{"compound": "Rb2CoBr4", "space_group": "Pnma", "method": "r²SCAN+U+rVV10", "maximum spin moment within an atomic sphere [μB]": 2.58, "relative energy of the lowest-lying non-altermagnetic spin structure (lowest altermagnet taken as zero) [meV per magnetic atom]": -1.5}
{"compound": "La₃Fe₂Ge₇", "space_group": "Cmmm, orthorhombic", "method": "r2SCAN", "maximum spin moment within an atomic sphere [μB]": 2.19}
{"compound": "SrRuF6", "space_group": "P-1", "method": "r2SCAN", "maximum spin moment within an atomic sphere [μB]": 1.16}
{"compound": "Fe₃NiIr₂", "space_group": "Cmmm, orthorhombic", "method": "r2SCAN", "maximum spin moment within an atomic sphere [μB]": 3.17}
{"compound": "Cu₂FeGeS₄", "space_group": "I4̄, tetragonal", "method": "r2SCAN", "maximum spin moment within an atomic sphere [μB]": 3.19, "observed": "Cu2FeGeS4 (I-42m): ordered moment 3.5 μB (for Fe, give or take 0.3, at 4.2 K, by neutron diffraction, on a powder)"}
{"compound": "Ca₂MnCrN₄", "space_group": "Pmmn, orthorhombic", "method": "r2SCAN", "maximum spin moment within an atomic sphere [μB]": 3.37}
{"compound": "LaMnCo2", "space_group": "R-3m", "method": "r2SCAN", "maximum spin moment within an atomic sphere [μB]": 3.51}
{"compound": "RbAcVS₄", "space_group": "P2₁/m, monoclinic", "method": "r²SCAN+rVV10", "maximum spin moment within an atomic sphere [μB]": 0.82}